Simulation summary

orthorhombic BaLa2In2S7 in #55 by vdW-DF3-opt2 -> volume per atom 24.2 Å3/atom
CuCrO2 in R-3m by LAK -> volume per atom 11.4 Å3/atom; vs measured: volume 10.91 Å³/atom (diffraction)
orthorhombic Ga2Sn2S5 in #33 by r2SCAN0 -> volume per atom 24.1 Å3/atom; vs measured: volume 23.33 Å³/atom (diffraction)
half-Heusler TiNiSn by revPBE+D3 -> volume per atom 16.7 Å3/atom; vs measured: volume 17.47 Å³/atom (diffraction)
B1 TiC by GGA-PBE -> volume per atom 10.2 Å3/atom; vs measured: volume 10.13 Å³/atom (diffraction)
bismuthinite (Bi2S3) by r2SCAN0 -> volume per atom 26.0 Å3/atom; vs measured: volume 25.35 Å³/atom (diffraction)
rhombohedral SbAs in #160 by PBE0 -> volume per atom 26.4 Å3/atom; vs measured: SbAs (R-3m): volume 25.35 Å³/atom (diffraction)
cubic Cs2KMnF6 by r2SCAN+U, at 300 K with vibrations -> volume per atom 19.0 Å3/atom
Na2Ga2GeS6 in Fdd2 by r²SCAN -> volume per atom 23.7 Å3/atom; vs measured: volume 23.31 Å³/atom (293 K, diffraction)
orthorhombic Na2SiO3 in #36 by PET-OMATPES (a learned potential that was trained on r2SCAN), at its own relaxed structure and not DFT's -> volume per atom 12.6 Å3/atom; vs measured: volume 12.58 Å³/atom (diffraction)
B2 RhGa in Pm-3m by r²SCAN -> volume per atom 13.6 Å3/atom; vs measured: volume 13.55 Å³/atom (diffraction)
yellow-phase CsSnI3 in Pnma by revPBE -> volume per atom 52.3 Å3/atom; vs measured: volume 43.59 Å³/atom (300 K, diffraction)